Simulation summary

AlB2N3 (P3m1) was studied in DFT (PBEsol), where its V/N equals 7.4 Å³ per atom. Within HSE06 hybrid DFT, Nb3MoRu2 (P4/mmm, #123) is found to have a G_Hill of 111.2 GPa, a Young's modulus (Voigt–Reuss–Hill average) of 290.7 GPa, a stiffness matrix element C11 of 455.5 GPa, a stiffness matrix element C12 of 159.0 GPa, a stiffness matrix element C13 of 146.5 GPa and a stiffness matrix element C33 of 445.9 GPa. Within HISS, Ge5Si2C (P3m1, #156) (uniaxial strain ∥ [11-20]: +0.75%) is found to have a density of electronic states g(E) within roughly 0.2 eV on either side of the Fermi level of 0.028 states/eV per atom, an energy relative to the unstrained structure of 0.537 meV/atom and a uniaxial tensile stress (negative in compression) of 1.227 GPa. Within WC, TaNbWMo (P4mm) is found to have a density of electronic states g(E) within roughly 0.2 eV on either side of the Fermi level of 0.605 states/eV per atom and a mean carrier speed at the Fermi energy of 7.187 10⁵ m/s. Within MGGAC, rock salt SrS (Fm-3m, #225) is found to have a theoretical energy gap of 3.32 eV. In the lab, it shows a band gap of 4.32 eV (an indirect gap, at an unstated temperature). Within r2SCAN+D3(BJ), ZrMo2C2 (Immm, #71) is found to have a V/N of 13.2 Å³ per atom. CsRbLi2Te2 (P4mm) was studied in DFT (PBEsol) (remark: without LO-TO splitting), where its highest-frequency Γ mode without LO–TO splitting equals 316 cm-1. Within DFT (PBEsol), LiCuInAlTe4 (I-4) (remark: doubtful) is found to have an average electronic part of the relative permittivity of 9.155 and a direction-averaged n(0) of 3.026.